With r²SCAN+rVV10, we obtain for a freestanding sheet of Hf₃ZrS₂Se₄Te₂ an ionization energy of 5.32 eV. Calculations on a (110) slab of ordered Mg₀.₅Cd₀.₅Se (space group I4̄2d) (6.4 Å thick layer) with DFT-PBEsol yield an ionization energy of 5.88 eV. Calculations on a (100) slab of tetragonal hafnium oxide (3.5 Å thick layer) with DFT (LDA) yield an ionization energy of 6.34 eV. In experiments on GeSe (orthorhombic (GeS-type, Pnma)), the ionisation energy is 5.47 eV (photoemission). Calculations on a sheet of α-GeSe (space group Pnma) (2 layers) with DFT-r2SCAN yield an ionization energy of 4.68 eV. Calculations on a (112̄0) slab of lithium gallium selenide (space group R3m) (8.1 Å thick layer) with DFT-PBEsol yield an ionization energy of 5.77 eV. When GeS (orthorhombic (GeS-type, Pnma)) is measured, the ionisation energy is 5.7 eV (photoemission). With rev-vdW-DF2, we obtain for a freestanding sheet of α-germanium monosulfide (2 layers thick) an ionization energy of 5.11 eV. Calculations on a (0001) slab of β-germanium nitride (space group P6₃/m) (7.7 Å thick layer) with DFT-PBE yield an ionization energy of 5.94 eV. Calculations on a (100) slab of ordered Hf₀.₅Ti₀.₅O₂ (space group I4̄m2) (3.9 Å thick layer) with PW91 yield an ionization energy of 7.25 eV. Measurements on GaN (P63mc) find an ionisation energy of 7.5 eV (p-type; sum of electron affinity and band gap). With DFT-PBEsol, we obtain for a (101̄0) slab of wurtzite gallium nitride (8.4 Å thick layer) an ionization energy of 5.73 eV. Calculations on a (010) slab of CdHgZnTe₃ (space group Imm2) (4.5 Å thick layer) with DFT (LDA) yield an ionization energy of 5.37 eV. In experiments on SiO2 (amorphous), the ionisation energy is 9.4 eV. Calculations on a (100) slab of rutile-type silica (4.2 Å thick layer) with HSE06@PBE yield an ionization energy of 10.27 eV. Calculations on a (110) slab of Na₂ClF (space group P4/mmm) (13.3 Å thick layer) with DFT-HSE06 yield an ionization energy of 8.06 eV. With DFT-PBE, we obtain for a sheet of Ga6TeSe5 (remark: doubtful) an ionization energy of 5.58 eV. Measurements on TiO2 (P42/mnm) find an ionisation energy of 8 eV ((110) face). Calculations on a (100) slab of rutile titanium dioxide (space group P4₂/mnm) (11.5 Å thick layer) with DFT-HSE06 yield an ionization energy of 8.67 eV. Calculations on a (100) slab of ordered Cd₀.₅Hg₀.₅S (space group Pca2₁) (7.2 Å thick layer) with DFT (LDA) yield an ionization energy of 6.11 eV. With DFT-r2SCAN, we obtain for a (112̄0) slab of ordered PbSe₀.₅Te₀.₅ (space group R3̄m) (6.8 Å thick layer) (remark: doubtful: the k-points may have missed a band edge, or a crossing of bands) an ionization energy of 4.52 eV. Calculations on the (10-11) surface of C (space group R-3) (7.1 Å film, hydrogen-capped) with HSE06@PBE yield an ionization energy of 4.85 eV. Experiment gives SnS2 (P-3m1) an ionisation energy of 6.44 eV (single crystal, 300 K, slight surface contamination, possible band bending, XPS). Calculations on a sheet of 4H-SnS2 (space group P63mc) (2 layers) with DFT-PBE yield an ionization energy of 7.01 eV. Calculations on a (112̄0) slab of ordered InP₀.₅Sb₀.₅ (space group P3m1) (8.7 Å thick layer) with DFT-PBEsol yield an ionization energy of 4.97 eV. With DFT (LDA), we obtain for a (010) slab of PZT 50/50 (space group Amm2) (16.1 Å thick layer) an ionization energy of 5.47 eV. Calculations on a (001) slab of rubidium fluoride (space group Fm3̄m) (10.9 Å thick layer) with LAK yield an ionization energy of 6.11 eV. With DFT-PBEsol, we obtain for a (010) slab of Mg₅ZnO₆ (space group Cmmm) (19.0 Å thick layer) an ionization energy of 4.27 eV. Calculations on the (11-20) surface of Zn4S3Se (space group P3m1) (7.7 Å film) with DFT-r2SCAN yield an ionization energy of 6.34 eV. Calculations on a sheet of BN (space group Fmm2) (2 layers) with HSE06@PBE yield an ionization energy of 6.55 eV.